Computed values

Compound & Symmetry & measured & Theory & Volume per atom [Å³/atom] \\
\hline
half-Heusler NiMnSb & F-43m & volume = 17.29 Å³/atom (diffraction) & MACE-MPA-0 (machine-learned potential) & 17.3 \\